At the DFT-LDA level, rhombohedral PtTe (No. 166) (ε_[11̄00] = +3%, uniaxial) shows a volume of 22.3 Å³ per atom. In the lab, unstrained PtTe (R-3m) shows a volume of 22.65 Å³/atom (diffraction).
According to r2SCAN meta-GGA, fluorite-type tin dioxide (No. 225) has a volume of 10.8 Å³ per atom. Measurements on SnO2 (P42/mnm) find a volume of 11.91 Å³/atom (diffraction).
According to optB88-vdW, TiZrS2Se2 (P-3m1) (remark: doubtful: it includes the strain energy of another functional's geometry) has a formation energy of -1.48 eV per atom.
At the PET-OMat-S (machine-learned potential) level, MoSi2C3 (P63mc) shows a bulk modulus of 203 GPa.